CuFeHf2O6 [R3] / r²SCAN+U (remark: the magnetic order is undecided) / maximum atomic magnetic moment μ_max 3.90 Bohr magnetons / saturation magnetisation μ_0M_s 0.50 T / energy of the lowest non-ferromagnetic order relative to the ferromagnetic state 0.0 meV per magnetic atom
Mo2O5 [P-1] / r²SCAN+U / maximum atomic magnetic moment μ_max 1.50 Bohr magnetons / saturation magnetisation μ_0M_s 0.00 T / energy of the lowest non-ferromagnetic order relative to the ferromagnetic state -9.3 meV per magnetic atom
La2Fe3RhGe4 [P-4m2] / r²SCAN / maximum atomic magnetic moment μ_max 2.85 Bohr magnetons / saturation magnetisation μ_0M_s 0.00 T / absolute value of the spin polarization at EF 0.00 % / energy of the lowest non-ferromagnetic order relative to the ferromagnetic state -41 meV per magnetic atom
SrAg3GaSe4 [C2/c] / r²SCAN / density ρ 6.23 g/cm³ / signed distance to the hull of all other phases (positive above) 43 meV per atom / cohesive energy 3.37 eV per atom
LaNiB [I41/acd] / r²SCAN / enthalpy of formation -0.41 eV per atom
RbTlFeCrVO5(PO4) [C2/m] / r²SCAN+U (remark: the magnetic order is undecided) / magnetic moment per atom 0.13 Bohr magnetons per atom
CoSi2Bi [P21/m] / r²SCAN+rVV10 / enthalpy of formation -0.27 eV per atom
PtF3 [P-1] / r²SCAN+rVV10 / enthalpy of formation -1.32 eV per atom
YPSe3 [P21/c] / r²SCAN+rVV10 / enthalpy of formation -1.05 eV per atom
Sc3Co3SnGe2 [P-62m] / r²SCAN / B0 115 GPa
SrSO4 [I-42m] / r²SCAN / atomic volume 14.3 A^3/atom; vs experiment: SrSO4 (Pnma): volume 12.78 Å³/atom (diffraction)
Li2BeGeO4 [I-4] / AFQMC on cohesion (against r²SCAN+rVV10) / AFQMC correction to the cohesive energy -0.06 eV per atom
Ni3CuGe3Si [Pm] / PBEsol / density ρ 7.65 g/cm³ / signed distance to the hull of all other phases (positive above) 52 meV per atom / density of states at the Fermi energy 0.32 per eV per atom
BaSb2Te4 [P21/c], (011) surface / r²SCAN / surface formation energy 0.27 J m⁻²
CuCoO2 delafossite / HSE06 / theoretical Eg^dir 3.26 eV / density ρ 6.54 g/cm³ / signed distance to the hull of all other phases (positive above) 20 meV per atom
wurtzite MnO / r²SCAN+U / B0 118 GPa; vs experiment: MnO (manganosite, Fm-3m): bulk modulus 153 GPa (single crystal, 298 K, adiabatic)
LaV3O6 [P63] / r²SCAN+U (remark: the magnetic order is undecided) / maximum atomic magnetic moment μ_max 1.54 Bohr magnetons / saturation magnetisation μ_0M_s 0.00 T / energy of the lowest non-ferromagnetic order relative to the ferromagnetic state -12 meV per magnetic atom
Co2Pd3CuZn6 [P-3m1], (0001) surface / PBEsol / vacuum work function 4.57 eV
RbH2SeI [Pmma] / r²SCAN+rVV10 / B0 8 GPa
GeS3 [Pna21] / r²SCAN / enthalpy of formation -0.24 eV per atom
LiBaNbTe4 [I-4] / r²SCAN+rVV10 / shear modulus of elasticity 9 GPa / tensile modulus 24 GPa
InTiIrO5 [P-1] / r²SCAN+U / theoretical energy gap 1.03 eV
CaSc5Mn3 [P2/m] / r²SCAN / magnetic moment per atom 0.16 Bohr magnetons per atom
CuInO [P3] / r²SCAN / atomic volume 13.8 A^3/atom
LaCdBiO [P4/nmm], (001) surface / r²SCAN (remark: may be polar) / surface formation energy 0.74 J m⁻²
Ti5CuSn2 [I4/mcm] / PBEsol / density ρ 6.60 g/cm³ / signed distance to the hull of all other phases (positive above) 44 meV per atom / density of states at the Fermi energy 1.34 per eV per atom
AgBr [P63/mmc] / r²SCAN+rVV10 / enthalpy of formation -0.43 eV per atom; vs experiment: AgBr (bromargyrite, Fm-3m): formation enthalpy -100.4 kJ/mol (298 K)
Ta3N5 [Cmcm] / r²SCANh / atomic volume 12.7 A^3/atom; vs experiment: volume 12.82 Å³/atom (diffraction)
LuCr2Ga4 [I4/mmm], (101) surface / r²SCAN / vacuum work function 4.58 eV
Ti7Si3 [P-1] / r²SCAN / atomic volume 15.7 A^3/atom
Na5Cd4ReO10 [C2/m] / r²SCAN+rVV10 / density ρ 6.14 g/cm³ / signed distance to the hull of all other phases (positive above) 57 meV per atom / cohesive energy 4.01 eV per atom
ordered MoTe0.5S3.5 [P1] / r²SCAN+rVV10 / atomic volume 24.0 A^3/atom